Computed values

At the r²SCAN level, Heusler LuPd2Sn (+0.75% shear deformation between [001] and [110]) (remark: without LO-TO splitting) shows a highest zone-center phonon of 137 cm⁻¹.
According to LDA, MoSbTi2 (P4/mmm) (remark: without LO-TO splitting) has a highest zone-center phonon of 285 cm⁻¹.
According to r²SCAN, IrLu2MgO6 (R-3) (remark: without LO-TO splitting) has a highest zone-center phonon of 700 cm⁻¹.
At the PET-MAD-S 1.6 (machine-learned potential) level, magnesium silicide (Fm-3m) (remark: without LO-TO splitting) shows a highest zone-center phonon of 283 cm⁻¹. As measured, it has a highest zone-centre phonon of 266.9 cm⁻¹ (300 K, infrared-active TO mode).
At the PBEsol level, HfNiY (P4/nmm) (remark: without LO-TO splitting) shows a highest zone-center phonon of 204 cm⁻¹.
According to PET-OMAD-S (machine-learned potential), HfV2TaC4 (Pmm2) (remark: without LO-TO splitting) has a highest zone-center phonon of 711 cm⁻¹.
According to PET-OMat-S (machine-learned potential), ordered In0.2Ga0.8P (R3m) (remark: without LO-TO splitting) has a highest zone-center phonon of 373 cm⁻¹.
According to HSE06, CaIr2As2 (I4/mmm) (on the lattice of SrIr2As2) (remark: without LO-TO splitting) has a highest zone-center phonon of 265 cm⁻¹.